Experimentally, Br3Cs2I3Pb2 (alloy, Pnma) has a band gap of 2.17 eV (film, 295 K, optical absorption). HSE12s predicts that Br₃Cs₂I₃Pb₂ in Pmc2₁, No. 26 has a calculated band gap Eg of 3.37 eV.

r²SCAN predicts that Ba₅Ga₂In in I4/mcm, No. 140 has a unit-cell edge length a of 8.857 angstrom and a unit-cell parameter c of 17.29 angstrom.